Pt2CoNi2Al5 (C2/m), -0.8% uniaxial strain along [010] | WC | computed energy band gap 0.0 eV
PtCu2 intermetallic (P-3m1, trigonal) | DFT-PBE | V/N 13 Å^3/atom
ferroelectric NbLiO3 (R3c, rhombohedral), -0.75% (0001) biaxial strain | DFT-PBE | hole eff. mass (directional harmonic avg.) 1.952 m_e | total energy per atom referenced to zero strain 0.939 meV per atom | direction-averaged in-plane stress σip (positive for tension) -1.639 GPa
gold aluminum fluoride AuAlF4 (Cmmm, orthorhombic) | DFT (LDA) | electron band mass 0.74 m_e
CsBaClBr2 (P4/mmm) | DFT-PBE | computed Eg^dir 4.298 eV
MnSO4 (F-43m, cubic), at 1.5 gigapascals | DFT-PBEsol | V/N 21 Å^3/atom [experiment: MnSO4 (Cmcm) at ambient pressure: volume = 12.09 Å³/atom (diffraction)]
iridium nickel silicide IrNi3Si4 (Pm, monoclinic) | MS2 | average DOS within approximately ±0.2 eV of the Fermi level 0.258 states/eV per atom
GaIn3Se3S (P3m1, trigonal), at 2 gigapascals | PBE+D3(BJ) | lowest ω_opt(Γ) (< 0 if imaginary) 24.92 1/cm
FeMn3Zn4 (P4/mmm), +3% biaxial strain in the (001) plane | DFT-PBEsol | out-of-plane strain normal to (001) -4.257 %
IrRhNiAl3 intermetallic (P3m1, trigonal) | DFT-PBEsol | c-axis resistivity scaling figure of merit (ρ0λ) 12.32 10⁻¹⁶ Ω m²
Sn3Ge3N8 (P-6, hexagonal) | PET-OMAD-S+D3(BJ) (machine-learned potential) (remark: without LO-TO splitting) | maximum zone-center phonon frequency (no LO-TO splitting) 838 1/cm
rock-salt CdSe | PW91 | average electron speed at the Fermi level 4.144 10⁵ m/s